According to DFT-PBEsol, WMoN3F3 (Cm) has a formation energy per atom of -1.05 eV atom⁻¹.
At the DFT-PBEsol level, Al2NP (R3m) (+2% biaxial strain in the (11-20) plane) shows an ε⊥ (normal to the (11-20) plane) of -1.533 %.
According to DFT-PBEsol, potassium yttrium tin oxide (KYSn2O6) (Amm2) (at 7.5 GPa) has a CBM effective mass of 0.25 mₑ.
According to DFT-PBEsol, intermetallic TiCoPtAl (Pmmm) has an average volume per atom of 13.5 Å³ per atom.
At the revPBE+D3 level, Bi2Sb2S3Se3 (R3m) (+1% uniaxial strain along [1-100]) shows an average volume per atom of 26.6 Å³ per atom.
At the DFT-PBEsol level, delta-NbNi3 (+0.75% biaxial strain in the (001) plane) shows a longest Ni bond length in the first coordination shell of 2.655 Å and an ε⊥ (normal to the (001) plane) of -0.656 %.
According to DFT-PBE, Hf3Zr2C4N (R3m) (remark: doubtful: it includes the strain energy of another functional's geometry) has a formation energy per atom of -1.16 eV atom⁻¹.
At the PET-OMAD-S (machine-learned potential) level, TaN (P63/mmc) shows a formation energy per atom of -1.28 eV atom⁻¹. When TaN (phase not stated) is measured, the formation enthalpy is -58.2 kcal/mol (298 K).
According to GW (G0W0@PBE), scandium indium nitride (Sc2InN3) (I4/mmm) (-1.5% uniaxial strain along [001]) has a theoretical band-gap energy of 1.47 eV.
According to DFT-PBEsol, LiBSeTe (Pmm2) has an average volume per atom of 20.1 Å³ per atom.
According to DFT-PBE, TiWO5 (Cc) has a CBM effective mass of 1.40 mₑ.
According to DFT-PBEsol, gamma-silicon nitride (Fd-3m) has a lowest q = 0 optical phonon frequency ν_opt (minus sign if imaginary) of 309.2 cm^-1, an ε∞ (isotropic average) of 5.312, a long-wavelength index of refraction (isotropic average) of 2.305 and a ne − no of 0.000. Measurements on Si3N4 (P63/m) find an electronic permittivity of 4. Measurements on Si3N4 (amorphous) find a refractive index of 2.05 (infrared).
According to DFT-PBEsol, L21 CrFe2Al (remark: doubtful) has a density of states N(E) averaged over approximately EF ± 0.4 eV of 0.953 states/eV per atom, a near-EF spin polarization of 60.67 % and a largest single-site spin moment (m_max) of 0.897 μB.
At the DFT-PBEsol level, NdInOS (P4/nmm) (on the lattice of NdNaOS) shows a density of states N(E) averaged over approximately EF ± 0.2 eV of 1.612 states/eV per atom, a near-EF spin polarization of 88.07 % and a largest single-site spin moment (m_max) of 2.754 μB.
At the HSE06@PBE level, a two-dimensional crystal of Ga4Te2SeS (+2% uniaxial strain along a shortest lattice vector) (remark: doubtful) shows an electron affinity χ of 3.87 eV.
At the PET-OMat-S (machine-learned potential) level, ZnTe (F-43m) shows an average volume per atom of 29.5 Å³ per atom. In the lab, it shows a volume of 28.22 Å³/atom (diffraction).
At the MACE-MPA-0 (machine-learned potential) level, cesium bismuth vanadium chloride (Cs4BiVCl12) (P-3m1) shows a formation energy per atom of -1.62 eV atom⁻¹.
According to GFN1-xTB (tight binding), W2S3Se (Cm) (at 1 GPa) has a directionally averaged hole effective mass (harmonic mean) of 0.592 mₑ.
According to PBE+D3(BJ), Si2CGe (Pmn21) has a theoretical band-gap energy of 0.00 eV.
According to PET-MAD-S 1.6 (machine-learned potential), hafnium tin oxide (HfSnO4) (Cmmm) (+1% uniaxial strain along [100]) has an E_strain of 1.286 meV/atom and a uniaxial stress (tension positive) of 3.364 GPa.
According to DFT-PBE, cesium iron selenide (CsFeSe2) (Immm) (no spin) has a theoretical band-gap energy of 0.00 eV.
According to rVV10, vacancy-ordered double perovskite cesium tin(IV) chloride has a lowest q = 0 optical phonon frequency ν_opt (minus sign if imaginary) of 54.45 cm^-1.
At the DFT-PBE level, scandium aluminate (R32) (+1.5% biaxial strain in the (10-10) plane, other dimensions held) shows a ⟨dNN⟩ of 1.983 Å, a minimum distance from Sc to its nearest neighbors of 2.039 Å and a longest Sc bond length in the first coordination shell of 2.249 Å.
According to DFT (LDA), cobalt silver silicide (CoAgSi2) (Pmc21) has a density of states N(E) averaged over approximately EF ± 0.2 eV of 0.368 states/eV per atom.
At the SevenNet-0 (machine-learned potential) level, a two-dimensional crystal of indium gallium selenide (In5GaSe6) (-0.75% biaxial strain in its plane) shows an E_strain of 0.804 meV/atom and a mean normal membrane stress (tension positive) of -0.494 N/m.
At the DFT-r2SCAN level, cuprostibite (dicopper antimonide) (-1.5% uniaxial strain along [110], other dimensions held) shows a theoretical band-gap energy of 0.00 eV. In the lab, unstrained Cu2Sb (P4/nmm) shows a band gap of 0 eV (a metal, no gap).
At the PBE+D3(BJ) level, cubic LAO (Pm-3m) (remark: doubtful: it includes the strain energy of another functional's geometry) shows a formation energy per atom of -3.36 eV atom⁻¹. When LaAlO3 (perovskite, R-3c) is measured, the formation enthalpy is -1801.6 kJ/mol (298 K).
According to DFT-PBEsol, gallium scandium oxide (GaSc3O6) (R3) (-1% biaxial strain in the (0001) plane) (remark: doubtful) has a directionally averaged hole effective mass (harmonic mean) of 3.003 mₑ.
At the EAM (force field) level, silver (R-3m) (-3% uniaxial strain along [1-100]) shows an E_strain of 4.997 meV/atom and a uniaxial stress (tension positive) of -3.040 GPa.
According to PET-OMat-S (machine-learned potential), copper lead zirconium sulfide (Cu2PbZrS4) (Pm) (remark: without LO-TO splitting) has a highest-frequency Γ mode without LO–TO splitting of 332 cm^-1.
According to DFT-PBEsol, Mg3SSeTe (Imm2) (remark: without LO-TO splitting) has a highest-frequency Γ mode without LO–TO splitting of 328 cm^-1.
According to DFT-PBEsol, sodium gold selenide (NaAuSe) (P63/mmc) has a theoretical band-gap energy of 0.00 eV.